Relaxed structures from a DFT study of Pd on Bi's site in Bi2Te3 (R-3m)

They can include metastable forms and reference structures, such as a clean host or a free molecule. Learned potentials proposed many of the starting structures, and made any amorphous part.

A periodic cell (Bi19PdTe30, charge -2, atomic moments summing to 0.7 μB), relaxed in r2SCAN+rVV10 with forces of up to 0.16 eV/Å left:
50
Lattice="-10.9873 3.8061 0 -2.1975 6.3435 -10.4599 -2.1975 -8.8809 -10.4599" pbc="T T T"
Bi -13.206 -0.023 -18.869
Bi -8.786 0.104 -18.847
Te -13.256 2.538 -17.184
Te -11.015 -1.321 -17.147
Te -6.639 -1.293 -17.145
Te -13.19 -2.522 -14.281
Te -8.803 -2.503 -14.288
Te -4.415 -2.491 -14.313
Te -11.016 1.309 -14.282
Te -6.638 1.333 -14.305
Te -13.168 5.118 -14.255
Bi -13.181 0.003 -12.564
Bi -4.458 0.003 -12.556
Bi -11.001 -3.771 -12.51
Bi -6.594 -3.785 -12.536
Bi -8.759 -0.005 -12.494
Bi -10.961 3.811 -12.525
Bi -6.586 3.822 -12.473
Bi -13.215 7.61 -12.506
Te -13.216 2.571 -10.647
Te -8.812 -5.062 -10.485
Te -4.441 -4.991 -10.485
Te -6.6 -1.283 -10.545
Te -11.036 -1.232 -10.486
Te -6.595 6.32 -10.464
Te -2.219 6.348 -10.457
Te -8.789 2.503 -10.446
Te -4.385 2.486 -10.432
Te -10.991 6.316 -10.434
Bi -2.257 -6.275 -8.451
Bi -8.741 -2.578 -8.379
Bi -6.539 1.124 -8.372
Bi -8.785 5.044 -8.409
Bi -4.399 5.041 -8.4
Bi -2.244 1.106 -8.277
Bi -11.094 1.236 -8.314
Pd -3.039 -1.808 -8.24
Te -6.605 -3.825 -6.733
Te -6.602 3.695 -6.675
Te -2.314 -3.809 -6.644
Te -4.394 -0.244 -6.592
Te -8.781 -0.085 -6.627
Te -10.951 3.751 -6.59
Te -2.215 3.777 -6.646
Te -6.544 -1.222 -3.786
Te -2.186 -1.235 -3.766
Te -4.391 2.541 -3.816
Te -8.776 2.567 -3.769
Bi -6.597 1.269 -2.009
Bi -2.215 1.387 -1.974

A periodic cell (Bi19PdTe30, charge +1), relaxed in HSE06:
50
Lattice="-10.9873 3.8061 0 -2.1975 6.3435 -10.4599 -2.1975 -8.8809 -10.4599" pbc="T T T"
Te -4.405 -2.52 -20.89
Bi -8.763 -0.025 -18.889
Bi -13.183 0.011 -18.811
Te -10.968 -1.255 -17.117
Te -6.598 -1.296 -17.133
Te -13.198 2.527 -17.146
Te -4.357 -2.483 -14.251
Te -13.182 -2.505 -14.199
Te -8.759 -2.49 -14.221
Te -6.58 1.333 -14.211
Te -13.162 5.13 -14.169
Te -8.835 5.078 -14.151
Te -10.95 1.295 -14.142
Bi -10.981 -3.796 -12.479
Bi -6.572 -3.773 -12.522
Bi -13.188 0.001 -12.516
Bi -8.812 0.03 -12.536
Bi -4.399 0.018 -12.487
Bi -6.596 3.811 -12.46
Bi -10.975 3.887 -12.464
Bi -13.178 7.64 -12.454
Te -8.778 -5.083 -10.465
Te -10.974 -1.259 -10.467
Te -4.41 2.527 -10.43
Te -8.792 2.557 -10.416
Te -10.995 6.336 -10.415
Te -6.592 6.347 -10.418
Te -4.4 -4.885 -10.338
Te -6.37 -1.413 -10.304
Te -2.413 -1.353 -10.282
Pd -4.391 -2.544 -8.752
Bi -2.216 -6.346 -8.44
Bi -8.767 -2.522 -8.423
Bi -6.625 1.226 -8.399
Bi -2.198 1.241 -8.396
Bi -11.035 1.287 -8.425
Bi -4.388 5.045 -8.348
Bi -8.779 5.06 -8.338
Te -6.232 -3.619 -7.094
Te -2.573 -3.622 -7.049
Te -4.422 -0.422 -7
Te -8.864 -0.052 -6.675
Te -11.019 3.76 -6.658
Te -6.594 3.721 -6.638
Te -2.213 3.758 -6.64
Te -4.374 2.547 -3.767
Te -2.178 -1.226 -3.732
Te -8.768 2.569 -3.735
Bi -6.585 1.312 -1.998
Bi -2.204 1.262 -2.04

A periodic cell (Bi19PdTe30, net moment 1 μB), relaxed in HSE06:
50
Lattice="-10.9873 3.8061 0 -2.1975 6.3435 -10.4599 -2.1975 -8.8809 -10.4599" pbc="T T T"
Bi -8.772 0.001 -18.869
Bi -13.187 0.002 -18.826
Te -13.21 2.521 -17.153
Te -10.981 -1.279 -17.134
Te -6.592 -1.292 -17.142
Te -13.163 -2.501 -14.208
Te -8.749 -2.493 -14.221
Te -4.357 -2.485 -14.239
Te -10.941 1.307 -14.177
Te -6.581 1.331 -14.229
Te -13.173 5.13 -14.163
Te -8.817 5.099 -14.185
Bi -8.809 0.043 -12.561
Bi -10.974 -3.796 -12.485
Bi -6.566 -3.78 -12.505
Bi -13.168 0.007 -12.506
Bi -4.399 0.019 -12.485
Bi -6.623 3.835 -12.488
Bi -13.185 7.643 -12.457
Bi -11.033 3.844 -12.405
Te -8.78 -5.081 -10.458
Te -10.967 -1.261 -10.476
Te -2.202 -8.862 -10.442
Te -2.261 -1.268 -10.424
Te -4.414 2.533 -10.439
Te -8.783 2.552 -10.44
Te -10.985 6.348 -10.436
Te -6.587 6.343 -10.445
Te -4.394 -4.849 -10.317
Te -6.346 -1.427 -10.27
Pd -4.419 -2.564 -8.696
Bi -2.219 -6.326 -8.445
Bi -8.756 -2.562 -8.407
Bi -6.62 1.196 -8.4
Bi -2.223 1.213 -8.423
Bi -11.044 1.28 -8.446
Bi -4.394 5.045 -8.366
Bi -8.778 5.054 -8.366
Te -2.563 -3.622 -7.053
Te -6.372 -3.724 -6.952
Te -4.423 -0.415 -6.993
Te -8.862 -0.056 -6.686
Te -6.597 3.729 -6.655
Te -2.221 3.739 -6.668
Te -11.019 3.76 -6.686
Te -4.361 2.567 -3.769
Te -2.173 -1.209 -3.734
Te -8.771 2.57 -3.745
Bi -6.585 1.274 -2.035
Bi -2.195 1.277 -2.05

A periodic cell (Bi19PdTe30, charge -1), relaxed in HSE06 with forces of up to 0.11 eV/Å left:
50
Lattice="-10.9873 3.8061 0 -2.1975 6.3435 -10.4599 -2.1975 -8.8809 -10.4599" pbc="T T T"
Bi -13.185 -0.018 -18.846
Bi -8.78 0.071 -18.787
Te -13.237 2.511 -17.159
Te -11.006 -1.332 -17.146
Te -6.582 -1.288 -17.136
Te -8.825 2.456 -17.107
Te -10.941 1.304 -14.252
Te -13.153 -2.499 -14.198
Te -8.74 -2.495 -14.226
Te -4.353 -2.49 -14.22
Te -6.579 1.339 -14.242
Te -13.18 5.137 -14.171
Bi -8.812 0.062 -12.598
Bi -10.964 -3.787 -12.481
Bi -6.558 -3.775 -12.484
Bi -13.137 0.016 -12.486
Bi -4.406 0.018 -12.485
Bi -6.637 3.868 -12.485
Bi -13.18 7.645 -12.463
Bi -11.035 3.819 -12.427
Te -10.946 -1.272 -10.471
Te -8.773 2.545 -10.481
Te -13.133 2.597 -10.532
Te -10.964 6.35 -10.461
Te -6.578 6.352 -10.458
Te -2.194 -8.864 -10.446
Te -8.778 -5.075 -10.441
Te -4.413 2.541 -10.444
Te -4.398 -4.783 -10.276
Te -6.336 -1.43 -10.248
Pd -4.441 -2.563 -8.673
Bi -2.222 -6.305 -8.451
Bi -11.057 1.268 -8.454
Bi -6.625 1.172 -8.417
Bi -2.239 1.198 -8.443
Bi -8.776 5.049 -8.387
Bi -4.403 5.049 -8.376
Bi -8.734 -2.607 -8.34
Te -2.567 -3.608 -7.076
Te -4.423 -0.431 -7.035
Te -8.859 -0.057 -6.68
Te -6.597 3.727 -6.667
Te -2.229 3.72 -6.69
Te -11.022 3.756 -6.707
Te -6.554 -1.194 -3.778
Te -4.339 2.588 -3.758
Te -2.162 -1.19 -3.726
Te -8.764 2.577 -3.748
Bi -6.576 1.263 -2.047
Bi -2.188 1.28 -2.045

A periodic cell (Bi19PdTe30, charge -2, net moment 1 μB), relaxed in HSE06:
50
Lattice="-10.9873 3.8061 0 -2.1975 6.3435 -10.4599 -2.1975 -8.8809 -10.4599" pbc="T T T"
Bi -13.186 -0.018 -18.863
Bi -8.764 0.076 -18.833
Te -11.002 -1.322 -17.163
Te -13.205 2.502 -17.155
Te -6.59 -1.284 -17.147
Te -13.154 -2.498 -14.214
Te -8.745 -2.492 -14.218
Te -4.354 -2.489 -14.224
Te -10.922 1.285 -14.204
Te -6.574 1.325 -14.246
Te -13.183 5.123 -14.205
Te -8.771 5.127 -14.24
Bi -10.966 -3.787 -12.499
Bi -6.552 -3.78 -12.47
Bi -13.131 0.01 -12.484
Bi -8.724 0.012 -12.493
Bi -4.403 0.02 -12.498
Bi -6.641 3.867 -12.501
Bi -13.206 7.646 -12.495
Bi -11.072 3.773 -12.399
Te -8.781 -5.073 -10.456
Te -10.961 -1.273 -10.48
Te -4.41 2.545 -10.457
Te -13.187 2.558 -10.487
Te -8.785 2.556 -10.488
Te -6.59 6.343 -10.475
Te -10.972 6.36 -10.47
Te -4.396 -4.846 -10.33
Te -6.42 -1.368 -10.344
Pd -4.458 -2.568 -8.569
Bi -2.197 -6.284 -8.413
Bi -8.717 -2.604 -8.368
Bi -11.062 1.237 -8.421
Bi -6.59 1.173 -8.402
Bi -2.271 1.199 -8.424
Bi -8.795 5.054 -8.408
Bi -4.402 5.062 -8.403
Te -2.462 -3.682 -6.975
Te -4.418 -0.324 -6.956
Te -6.579 -3.859 -6.723
Te -8.826 -0.064 -6.679
Te -2.23 3.748 -6.697
Te -11.034 3.751 -6.702
Te -6.606 3.754 -6.682
Te -8.773 2.579 -3.775
Te -4.347 2.589 -3.763
Te -2.183 -1.163 -3.734
Bi -6.596 1.246 -2.062
Bi -2.19 1.352 -2.002
Te -10.983 3.808 -0.005

A periodic cell (Bi19PdTe30, charge -3), relaxed in HSE06:
50
Lattice="-10.9873 3.8061 0 -2.1975 6.3435 -10.4599 -2.1975 -8.8809 -10.4599" pbc="T T T"
Bi -13.219 -0.043 -18.873
Bi -8.783 0.1 -18.863
Te -11.017 -1.328 -17.189
Te -6.633 -1.284 -17.175
Te -13.234 2.513 -17.224
Te -13.19 -2.54 -14.262
Te -4.399 -2.482 -14.261
Te -6.613 1.312 -14.268
Te -8.793 -2.497 -14.238
Te -10.998 1.299 -14.227
Te -13.155 5.107 -14.213
Bi -11.01 -3.779 -12.519
Bi -6.581 -3.783 -12.502
Bi -13.158 0.011 -12.532
Bi -8.735 0 -12.476
Bi -4.42 0 -12.517
Bi -10.953 3.813 -12.502
Bi -6.599 3.828 -12.484
Bi -13.226 7.616 -12.513
Te -13.177 2.552 -10.634
Te -8.81 -5.062 -10.492
Te -4.431 -5.037 -10.499
Te -11.017 -1.258 -10.503
Te -6.606 -1.256 -10.532
Te -8.789 2.519 -10.463
Te -10.983 6.331 -10.468
Te -6.601 6.314 -10.479
Te -2.216 6.322 -10.483
Te -4.4 2.509 -10.44
Bi -2.22 -6.285 -8.43
Bi -8.715 -2.576 -8.381
Bi -8.814 5.029 -8.426
Bi -4.383 5.04 -8.398
Bi -2.322 1.048 -8.312
Bi -6.551 1.146 -8.346
Bi -11.175 1.221 -8.346
Pd -3.019 -1.721 -8.165
Te -6.622 -3.857 -6.76
Te -2.301 -3.876 -6.697
Te -8.789 -0.081 -6.674
Te -11.001 3.726 -6.65
Te -6.616 3.731 -6.7
Te -2.208 3.812 -6.671
Te -4.454 -0.13 -6.574
Te -6.535 -1.21 -3.775
Te -2.196 -1.235 -3.764
Te -8.78 2.556 -3.76
Te -4.376 2.583 -3.769
Bi -6.603 1.271 -2.012
Bi -2.211 1.384 -1.985

A periodic cell (Bi19PdTe30, charge -2, net moment 1 μB), relaxed in HSE06:
50
Lattice="-10.9873 3.8061 0 -2.1975 6.3435 -10.4599 -2.1975 -8.8809 -10.4599" pbc="T T T"
Te -4.411 -2.529 -20.914
Bi -13.203 -0.027 -18.878
Bi -8.784 0.101 -18.847
Te -11.016 -1.316 -17.171
Te -6.633 -1.286 -17.168
Te -13.245 2.528 -17.207
Te -4.403 -2.489 -14.279
Te -6.624 1.328 -14.257
Te -13.187 -2.512 -14.239
Te -8.803 -2.498 -14.246
Te -11.007 1.31 -14.237
Te -13.163 5.118 -14.215
Te -8.735 5.122 -14.221
Bi -10.998 -3.77 -12.502
Bi -6.59 -3.779 -12.529
Bi -13.169 0.014 -12.545
Bi -8.747 -0.002 -12.471
Bi -4.442 -0.001 -12.543
Bi -10.958 3.812 -12.518
Bi -6.583 3.835 -12.465
Bi -13.217 7.622 -12.502
Te -13.185 2.585 -10.625
Te -8.81 -5.063 -10.485
Te -4.438 -5.019 -10.491
Te -6.604 -1.273 -10.541
Te -11.032 -1.238 -10.488
Te -6.598 6.316 -10.463
Te -8.783 2.51 -10.443
Te -4.384 2.496 -10.431
Te -10.986 6.321 -10.433
Bi -2.244 -6.272 -8.437
Bi -8.734 -2.588 -8.386
Bi -6.54 1.13 -8.382
Bi -8.792 5.045 -8.408
Bi -4.397 5.044 -8.407
Pd -3.146 -1.854 -8.266
Bi -2.252 1.118 -8.286
Bi -11.08 1.223 -8.323
Te -6.635 -3.849 -6.744
Te -2.297 -3.793 -6.668
Te -8.784 -0.081 -6.669
Te -6.597 3.701 -6.706
Te -2.215 3.765 -6.682
Te -4.381 -0.208 -6.612
Te -10.976 3.739 -6.623
Te -4.386 2.554 -3.771
Te -2.188 -1.237 -3.742
Te -8.776 2.57 -3.741
Bi -6.599 1.266 -2.008
Bi -2.21 1.389 -1.964

A periodic cell (Bi19PdTe30, charge -1, net moment 2 μB), relaxed in HSE06:
50
Lattice="-10.9873 3.8061 0 -2.1975 6.3435 -10.4599 -2.1975 -8.8809 -10.4599" pbc="T T T"
Bi -8.752 0.025 -18.895
Bi -13.188 -0.002 -18.84
Te -6.597 -1.284 -17.153
Te -13.184 2.518 -17.161
Te -10.98 -1.273 -17.15
Te -13.168 -2.495 -14.218
Te -8.752 -2.49 -14.208
Te -4.36 -2.487 -14.242
Te -6.578 1.321 -14.225
Te -13.172 5.121 -14.184
Te -8.839 5.078 -14.172
Te -10.935 1.292 -14.141
Bi -10.978 -3.794 -12.499
Bi -6.559 -3.783 -12.493
Bi -13.161 0.01 -12.503
Bi -8.735 0.005 -12.473
Bi -4.398 0.015 -12.497
Bi -6.621 3.835 -12.494
Bi -13.207 7.646 -12.485
Bi -11.046 3.808 -12.407
Te -8.785 -5.078 -10.471
Te -10.976 -1.265 -10.481
Te -6.597 6.339 -10.454
Te -4.397 -4.919 -10.371
Te -6.442 -1.361 -10.378
Te -2.326 -1.311 -10.363
Te -4.411 2.534 -10.447
Te -8.798 2.56 -10.447
Te -10.995 6.352 -10.441
Pd -4.396 -2.55 -8.646
Bi -2.197 -6.312 -8.42
Bi -8.723 -2.557 -8.424
Bi -6.598 1.195 -8.392
Bi -2.247 1.207 -8.404
Bi -11.054 1.254 -8.419
Bi -8.796 5.06 -8.382
Bi -4.393 5.058 -8.387
Te -6.333 -3.702 -7
Te -2.459 -3.707 -6.964
Te -4.426 -0.31 -6.928
Te -8.837 -0.061 -6.688
Te -6.604 3.744 -6.675
Te -11.029 3.753 -6.682
Te -2.226 3.758 -6.676
Te -8.777 2.571 -3.762
Te -4.37 2.564 -3.765
Te -2.191 -1.198 -3.737
Bi -6.601 1.268 -2.037
Bi -2.197 1.333 -2.014
Te -0.004 0.003 0

A periodic cell (Bi19PdTe30, charge +1), relaxed in DD-RSH-CAM:
50
Lattice="-10.9873 3.8061 0 -2.1975 6.3435 -10.4599 -2.1975 -8.8809 -10.4599" pbc="T T T"
Te -4.406 -2.521 -20.89
Bi -8.765 -0.022 -18.878
Bi -13.184 0.01 -18.802
Te -10.968 -1.258 -17.088
Te -6.601 -1.298 -17.102
Te -13.203 2.525 -17.121
Te -8.758 -2.487 -14.252
Te -4.354 -2.48 -14.283
Te -13.179 -2.502 -14.226
Te -10.948 1.302 -14.172
Te -6.577 1.339 -14.248
Te -13.16 5.132 -14.198
Te -8.836 5.081 -14.178
Bi -8.808 0.033 -12.55
Bi -10.98 -3.797 -12.49
Bi -6.57 -3.772 -12.533
Bi -13.185 0.004 -12.527
Bi -4.399 0.017 -12.497
Bi -6.596 3.812 -12.474
Bi -10.98 3.884 -12.471
Bi -13.177 7.639 -12.466
Te -8.777 -5.082 -10.466
Te -10.971 -1.258 -10.469
Te -4.41 2.526 -10.43
Te -8.792 2.557 -10.416
Te -10.995 6.337 -10.414
Te -6.591 6.346 -10.417
Te -4.401 -4.89 -10.344
Te -6.368 -1.415 -10.303
Te -2.412 -1.352 -10.282
Pd -4.39 -2.544 -8.735
Bi -2.219 -6.342 -8.429
Bi -8.764 -2.524 -8.412
Bi -6.626 1.222 -8.388
Bi -2.2 1.24 -8.384
Bi -11.038 1.288 -8.414
Bi -4.39 5.045 -8.337
Bi -8.781 5.06 -8.326
Te -6.232 -3.62 -7.064
Te -2.574 -3.62 -7.017
Te -4.422 -0.422 -6.965
Te -8.869 -0.055 -6.643
Te -6.596 3.715 -6.609
Te -11.021 3.757 -6.626
Te -2.215 3.754 -6.611
Te -2.176 -1.229 -3.764
Te -4.372 2.548 -3.798
Te -8.763 2.572 -3.765
Bi -6.583 1.309 -2.01
Bi -2.203 1.264 -2.049

A periodic cell (Bi19PdTe30, net moment 1 μB), relaxed in DD-RSH-CAM:
50
Lattice="-10.9873 3.8061 0 -2.1975 6.3435 -10.4599 -2.1975 -8.8809 -10.4599" pbc="T T T"
Bi -8.772 0.003 -18.858
Bi -13.188 0.002 -18.816
Te -10.981 -1.282 -17.106
Te -6.594 -1.296 -17.111
Te -13.213 2.52 -17.129
Te -8.746 -2.489 -14.251
Te -4.355 -2.482 -14.271
Te -6.578 1.338 -14.264
Te -13.16 -2.5 -14.237
Te -10.938 1.313 -14.204
Te -13.171 5.131 -14.188
Te -8.819 5.103 -14.212
Bi -8.803 0.044 -12.573
Bi -10.972 -3.797 -12.496
Bi -6.564 -3.78 -12.516
Bi -13.164 0.007 -12.519
Bi -4.401 0.018 -12.495
Bi -6.621 3.834 -12.5
Bi -13.184 7.642 -12.468
Bi -11.03 3.844 -12.416
Te -8.78 -5.081 -10.458
Te -10.963 -1.26 -10.477
Te -2.203 -8.861 -10.442
Te -2.262 -1.269 -10.424
Te -4.414 2.532 -10.438
Te -8.782 2.551 -10.438
Te -10.986 6.348 -10.434
Te -6.587 6.343 -10.444
Te -4.395 -4.854 -10.321
Te -6.349 -1.426 -10.273
Pd -4.423 -2.564 -8.683
Bi -2.221 -6.323 -8.436
Bi -8.753 -2.561 -8.396
Bi -6.622 1.195 -8.389
Bi -2.226 1.214 -8.411
Bi -11.045 1.28 -8.434
Bi -4.396 5.045 -8.355
Bi -8.779 5.054 -8.354
Te -2.567 -3.62 -7.024
Te -4.426 -0.416 -6.962
Te -6.374 -3.729 -6.919
Te -8.866 -0.06 -6.654
Te -11.021 3.757 -6.654
Te -6.6 3.723 -6.625
Te -2.223 3.736 -6.639
Te -2.172 -1.212 -3.764
Te -8.768 2.573 -3.774
Te -4.359 2.568 -3.801
Bi -2.193 1.279 -2.06
Bi -6.583 1.275 -2.046

A periodic cell (Bi19PdTe30, charge -1), relaxed in DD-RSH-CAM:
50
Lattice="-10.9873 3.8061 0 -2.1975 6.3435 -10.4599 -2.1975 -8.8809 -10.4599" pbc="T T T"
Bi -13.186 -0.019 -18.836
Bi -8.778 0.069 -18.778
Te -11.006 -1.335 -17.118
Te -6.583 -1.294 -17.104
Te -13.241 2.509 -17.135
Te -8.822 2.454 -17.078
Te -8.736 -2.491 -14.255
Te -4.351 -2.488 -14.251
Te -10.937 1.31 -14.282
Te -6.576 1.346 -14.276
Te -13.149 -2.498 -14.227
Te -13.177 5.137 -14.195
Bi -8.807 0.062 -12.609
Bi -10.962 -3.788 -12.493
Bi -6.558 -3.775 -12.494
Bi -13.134 0.016 -12.5
Bi -4.408 0.017 -12.495
Bi -6.634 3.866 -12.495
Bi -13.179 7.645 -12.473
Bi -11.028 3.82 -12.44
Te -10.941 -1.272 -10.47
Te -8.773 2.544 -10.477
Te -13.134 2.598 -10.533
Te -10.967 6.35 -10.458
Te -6.578 6.354 -10.456
Te -2.195 -8.864 -10.446
Te -8.777 -5.075 -10.439
Te -4.414 2.541 -10.444
Te -4.399 -4.787 -10.279
Te -6.34 -1.429 -10.25
Pd -4.441 -2.562 -8.667
Bi -2.225 -6.303 -8.442
Bi -6.626 1.171 -8.407
Bi -2.242 1.198 -8.429
Bi -11.059 1.268 -8.441
Bi -8.776 5.049 -8.376
Bi -4.405 5.048 -8.365
Bi -8.734 -2.603 -8.331
Te -2.574 -3.605 -7.048
Te -4.428 -0.438 -7.008
Te -2.231 3.717 -6.662
Te -11.024 3.754 -6.676
Te -8.863 -0.059 -6.649
Te -6.6 3.72 -6.636
Te -6.559 -1.191 -3.801
Te -2.162 -1.193 -3.754
Te -8.762 2.581 -3.778
Te -4.339 2.589 -3.789
Bi -6.575 1.267 -2.056
Bi -2.185 1.284 -2.054

A periodic cell (Bi19PdTe30, charge -2, net moment 1 μB), relaxed in DD-RSH-CAM:
50
Lattice="-10.9873 3.8061 0 -2.1975 6.3435 -10.4599 -2.1975 -8.8809 -10.4599" pbc="T T T"
Bi -13.187 -0.019 -18.852
Bi -8.762 0.074 -18.824
Te -11.001 -1.327 -17.136
Te -6.591 -1.29 -17.117
Te -13.208 2.499 -17.131
Te -4.351 -2.487 -14.254
Te -6.57 1.332 -14.278
Te -13.152 -2.496 -14.244
Te -8.742 -2.489 -14.248
Te -10.923 1.291 -14.238
Te -13.178 5.125 -14.231
Bi -10.965 -3.786 -12.51
Bi -6.551 -3.781 -12.482
Bi -13.128 0.013 -12.497
Bi -8.727 0.018 -12.508
Bi -4.402 0.019 -12.509
Bi -6.636 3.864 -12.511
Bi -13.205 7.646 -12.505
Bi -11.057 3.784 -12.42
Te -8.781 -5.073 -10.456
Te -10.957 -1.273 -10.479
Te -4.414 2.543 -10.455
Te -13.181 2.564 -10.494
Te -8.785 2.552 -10.482
Te -6.591 6.345 -10.473
Te -10.977 6.358 -10.466
Te -6.436 -1.36 -10.359
Te -4.396 -4.86 -10.341
Pd -4.45 -2.562 -8.561
Bi -2.2 -6.283 -8.403
Bi -8.717 -2.601 -8.36
Bi -11.067 1.235 -8.408
Bi -6.59 1.171 -8.388
Bi -2.275 1.196 -8.409
Bi -8.797 5.051 -8.397
Bi -4.404 5.06 -8.392
Te -2.449 -3.696 -6.928
Te -4.422 -0.311 -6.907
Te -6.585 -3.866 -6.687
Te -11.038 3.748 -6.67
Te -6.609 3.748 -6.652
Te -2.232 3.745 -6.668
Te -8.832 -0.068 -6.65
Te -6.577 -1.213 -3.805
Te -2.185 -1.168 -3.765
Te -8.773 2.582 -3.803
Te -4.349 2.587 -3.794
Bi -6.594 1.254 -2.07
Bi -2.188 1.351 -2.014
Te -10.985 3.809 -0.005

A periodic cell (Bi19PdTe30, charge -3), relaxed in DD-RSH-CAM:
50
Lattice="-10.9873 3.8061 0 -2.1975 6.3435 -10.4599 -2.1975 -8.8809 -10.4599" pbc="T T T"
Bi -13.218 -0.045 -18.862
Bi -8.782 0.099 -18.854
Te -11.016 -1.333 -17.16
Te -13.236 2.509 -17.199
Te -6.636 -1.29 -17.144
Te -13.188 -2.535 -14.29
Te -8.788 -2.492 -14.267
Te -4.397 -2.481 -14.292
Te -10.992 1.301 -14.261
Te -6.608 1.316 -14.297
Te -13.152 5.111 -14.24
Bi -11.008 -3.779 -12.53
Bi -6.58 -3.786 -12.515
Bi -13.155 0.013 -12.544
Bi -8.738 0.002 -12.489
Bi -4.417 -0.002 -12.528
Bi -10.955 3.81 -12.512
Bi -6.598 3.827 -12.494
Bi -13.224 7.616 -12.523
Te -13.175 2.555 -10.631
Te -8.811 -5.06 -10.489
Te -4.429 -5.024 -10.495
Te -11.013 -1.258 -10.5
Te -6.603 -1.259 -10.533
Te -8.789 2.517 -10.459
Te -10.988 6.329 -10.466
Te -6.601 6.316 -10.476
Te -2.216 6.324 -10.481
Te -4.402 2.508 -10.438
Bi -2.224 -6.287 -8.42
Bi -8.715 -2.574 -8.372
Bi -8.817 5.029 -8.415
Bi -4.387 5.04 -8.387
Bi -6.554 1.147 -8.334
Bi -2.325 1.053 -8.299
Bi -11.174 1.218 -8.336
Pd -3.019 -1.72 -8.157
Te -6.613 -3.855 -6.734
Te -2.309 -3.881 -6.674
Te -6.621 3.728 -6.671
Te -8.799 -0.082 -6.644
Te -4.461 -0.142 -6.551
Te -11.007 3.72 -6.62
Te -2.211 3.802 -6.644
Te -6.536 -1.205 -3.799
Te -2.197 -1.229 -3.792
Te -8.777 2.56 -3.789
Te -4.374 2.583 -3.801
Bi -6.601 1.273 -2.021
Bi -2.209 1.385 -1.995

A periodic cell (Bi19PdTe30, charge -2, net moment 1 μB), relaxed in DD-RSH-CAM with forces of up to 0.18 eV/Å left:
50
Lattice="-10.9873 3.8061 0 -2.1975 6.3435 -10.4599 -2.1975 -8.8809 -10.4599" pbc="T T T"
Te -4.411 -2.529 -20.913
Bi -13.203 -0.028 -18.868
Bi -8.782 0.101 -18.838
Te -13.247 2.523 -17.181
Te -11.015 -1.32 -17.143
Te -6.636 -1.291 -17.138
Te -13.184 -2.51 -14.268
Te -8.798 -2.492 -14.274
Te -4.4 -2.486 -14.309
Te -11.001 1.313 -14.27
Te -6.621 1.332 -14.286
Te -13.158 5.121 -14.24
Bi -13.166 0.016 -12.557
Bi -4.438 -0.001 -12.553
Bi -10.996 -3.77 -12.513
Bi -6.589 -3.783 -12.541
Bi -8.749 0 -12.484
Bi -10.959 3.808 -12.525
Bi -6.582 3.834 -12.475
Bi -13.215 7.623 -12.512
Te -13.184 2.586 -10.621
Te -8.809 -5.061 -10.483
Te -4.436 -5.007 -10.489
Te -6.601 -1.275 -10.542
Te -11.029 -1.24 -10.487
Te -6.597 6.319 -10.462
Te -8.783 2.51 -10.44
Te -4.384 2.496 -10.431
Te -10.988 6.32 -10.433
Bi -2.247 -6.273 -8.427
Bi -8.734 -2.584 -8.377
Bi -6.543 1.131 -8.372
Bi -8.794 5.045 -8.397
Bi -4.4 5.044 -8.397
Pd -3.155 -1.859 -8.253
Bi -2.255 1.124 -8.275
Bi -11.079 1.22 -8.313
Te -6.626 -3.847 -6.718
Te -6.601 3.697 -6.676
Te -2.218 3.759 -6.654
Te -2.3 -3.803 -6.644
Te -4.389 -0.21 -6.587
Te -8.79 -0.083 -6.638
Te -10.982 3.733 -6.594
Te -6.539 -1.219 -3.784
Te -2.189 -1.23 -3.769
Te -8.773 2.574 -3.771
Te -4.383 2.554 -3.803
Bi -6.597 1.268 -2.018
Bi -2.207 1.389 -1.975

A periodic cell (Bi19PdTe30, charge -1, net moment 2 μB), relaxed in DD-RSH-CAM:
50
Lattice="-10.9873 3.8061 0 -2.1975 6.3435 -10.4599 -2.1975 -8.8809 -10.4599" pbc="T T T"
Bi -8.753 0.024 -18.885
Bi -13.189 -0.003 -18.83
Te -10.98 -1.277 -17.121
Te -6.599 -1.289 -17.124
Te -13.186 2.516 -17.136
Te -4.357 -2.484 -14.272
Te -6.575 1.327 -14.256
Te -13.166 -2.494 -14.247
Te -8.748 -2.485 -14.237
Te -10.933 1.298 -14.171
Te -13.17 5.123 -14.21
Te -8.837 5.083 -14.202
Bi -10.976 -3.794 -12.511
Bi -6.558 -3.785 -12.505
Bi -13.158 0.01 -12.516
Bi -8.735 0.009 -12.487
Bi -4.398 0.015 -12.508
Bi -6.62 3.835 -12.506
Bi -13.206 7.646 -12.496
Bi -11.041 3.81 -12.42
Te -2.202 -8.877 -10.459
Te -8.785 -5.077 -10.47
Te -10.973 -1.264 -10.482
Te -6.597 6.339 -10.453
Te -4.398 -4.922 -10.375
Te -6.446 -1.359 -10.382
Te -2.323 -1.308 -10.366
Te -4.412 2.533 -10.447
Te -8.798 2.559 -10.445
Te -10.996 6.352 -10.439
Pd -4.398 -2.549 -8.633
Bi -2.2 -6.311 -8.41
Bi -8.723 -2.555 -8.414
Bi -6.6 1.194 -8.38
Bi -2.248 1.208 -8.392
Bi -11.056 1.255 -8.408
Bi -8.797 5.061 -8.371
Bi -4.396 5.057 -8.376
Te -6.34 -3.709 -6.965
Te -2.456 -3.71 -6.928
Te -4.428 -0.308 -6.893
Te -8.842 -0.063 -6.658
Te -11.03 3.75 -6.651
Te -6.608 3.738 -6.645
Te -2.228 3.754 -6.647
Te -2.19 -1.2 -3.77
Te -8.774 2.573 -3.791
Te -4.368 2.565 -3.796
Bi -6.598 1.269 -2.047
Bi -2.196 1.328 -2.027
